formula; symmetry; method; volume [Å³ per atom]; experimental value
Ca2Ni21B6; Fm-3m; r²SCAN; 10.2; -
Zr4NbC5; R-3m; r²SCAN; 12.7; -
triclinic AgCd3InS5 (silver cadmium indium sulfide); P1, triclinic; r2SCAN+rVV10; 24.8; -
NaYTiO4; Pbcm; r²SCAN; 12.4; -
NiNb2O6; P42/mnm; r2SCAN+U+rVV10; 11.2; NiNb2O6 (Pbcn): volume 11.16 Å³/atom (diffraction)
benitoite-type BaO9Si3Ti; -; r²SCAN; 13.4; volume 13.31 Å³/atom (diffraction)
orthorhombic CrLaO3; -; r²SCAN; 11.7; volume 11.77 Å³/atom (diffraction)
monoclinic LiYI4 (lithium yttrium iodide); P2/c, monoclinic; r²SCAN; 40.1; -
rhombohedral B6GaO18ScSr6; R-3, rhombohedral; r²SCAN; 11.9; -
ReGa2; Fddd; r²SCAN; 14.5; -
tetragonal GeLaMgSi; I4_1/amd, tetragonal; r²SCAN; 22.1; -
rock-salt CTa; Fm-3m, cubic; r²SCAN; 11.1; volume 11.04 Å³/atom (diffraction)
BaPtGe; P213; r2SCAN+rVV10; 25.7; volume 25.59 Å³/atom (diffraction)
rhombohedral intermetallic KAg; R-3m, rhombohedral; r2SCAN+rVV10; 40.7; -
triclinic Hg2NpO4 (mercury neptunium oxide); P-1, triclinic; r2SCAN+rVV10; 16.5; -
monoclinic B31N32W; C2, monoclinic; r2SCAN+rVV10; 9.3; -